First-principles data

compound  symmetry  experiment  functional  remark  ω_max(Γ) [1/cm]
rock-salt CaSe  Fm-3m  highest zone-centre phonon 168 cm⁻¹ (single crystal, infrared reflection)  PET-OMAD, harmonic, on a structure that the potential relaxed and DFT didn't  without LO-TO splitting  179
zinc-blende AlP  F-43m  zone-centre TO phonon 54.62 meV (zincblende, 300 K)  r2SCAN+D3  without LO-TO splitting  446
rock-salt SrO  Fm-3m  highest zone-centre phonon 227 cm⁻¹ (infrared dielectric response)  PBE+D3  without LO-TO splitting  205
monoclinic Ba2CuTeO6  C2/m  -  MS2  without LO-TO splitting  688